{"formula": "manganese metagermanate perovskite", "xc": "r2SCAN+U", "V/N [Å³ per atom]": 9.7, "measured": "MnGeO3 (Pbca): volume 12.20 Å³/atom (diffraction)"}
{"formula": "Cs2Zn3Te4", "sg": "Ibam", "xc": "DFT-PBE", "V/N [Å³ per atom]": 36.3}
{"formula": "monoclinic CrCuO₇V", "sg": "Cc", "xc": "DFT-PBE", "V/N [Å³ per atom]": 16.0}
{"formula": "LiAuF6", "sg": "P21/c", "xc": "DFT-r2SCAN", "V/N [Å³ per atom]": 12.6}
{"formula": "trigonal Cl₁₂Mn₇", "sg": "P3̄m1", "xc": "r2SCAN+U+rVV10", "V/N [Å³ per atom]": 22.7}
{"formula": "RbLiMn2P2", "sg": "P4mm", "xc": "r2SCAN+rVV10", "V/N [Å³ per atom]": 21.7}
{"formula": "Ag2PdCl6", "sg": "R-3", "xc": "r2SCAN+rVV10", "V/N [Å³ per atom]": 21.8}
{"formula": "tetragonal Eu₂F₂Se", "sg": "I4/mmm", "xc": "DFT-r2SCAN", "V/N [Å³ per atom]": 20.0}
{"formula": "BaPt3Zn3Si2", "sg": "Cmcm", "xc": "DFT-PBEsol", "V/N [Å³ per atom]": 18.1}
{"formula": "orthorhombic Co₄Cr₁₆O₃₉", "sg": "Pmm2", "xc": "r2SCAN+U", "V/N [Å³ per atom]": 9.5}
{"formula": "monoclinic O₆Ra₂SrU", "sg": "P2₁/c", "xc": "DFT-r2SCAN", "V/N [Å³ per atom]": 18.0}
{"formula": "kermesite antimony oxysulfide", "xc": "DFT-PBE", "V/N [Å³ per atom]": 24.5, "measured": "volume 21.36 Å³/atom (diffraction)"}